Simulation summary

Formula & Space group & Functional & Mean atomic volume [Å³/atom] & lab value \\
\hline
MnInAlS$_4$ & I$\bar{4}$ & DFT (r2SCAN) & 23.2 & - \\
ceria (CeO$_2$) & Fm$\bar{3}$m & hybrid DFT (HSE06) & 13.1 & volume 13.20 Å³/atom (diffraction) \\
ZnIn$_3$N$_4$ & P$\bar{4}$3m & r2SCAN+rVV10 & 14.5 & - \\
Bi$_2$CdSnS$_5$ & P3m1 & DFT (r2SCAN) & 25.1 & - \\